{"compound": "GaMnIr2", "space_group": "P4/mmm", "method": "r2SCAN meta-GGA", "volume [Å³/atom]": 14}
{"compound": "Cu2CdSiS4", "space_group": "No. 31", "system": "-0.75% equibiaxial strain in (010)", "method": "HSE06 hybrid DFT", "volume [Å³/atom]": 19, "measured": "unstrained Cu2CdSiS4 (Pmn21): volume 19.24 Å³/atom (diffraction)"}
{"compound": "Ta5Si2C7", "space_group": "No. 160", "method": "rev-vdW-DF2", "volume [Å³/atom]": 12}
{"compound": "CrRh2Te4", "space_group": "No. 12", "method": "PET-OMat-S (machine-learned potential)", "volume [Å³/atom]": 23}
{"compound": "AlB2-type CrB2", "space_group": "No. 191", "method": "PET-OMat-S (machine-learned potential)", "volume [Å³/atom]": 8, "measured": "volume 7.82 Å³/atom (diffraction)"}
{"compound": "WReS4", "space_group": "P-6m2", "method": "rev-vdW-DF2", "volume [Å³/atom]": 18}
{"compound": "Mn5Co", "space_group": "No. 47", "method": "SevenNet-l3i5 (machine-learned potential)", "volume [Å³/atom]": 11}
{"compound": "BaCdBiBr", "space_group": "No. 129", "method": "r2SCAN meta-GGA", "volume [Å³/atom]": 33}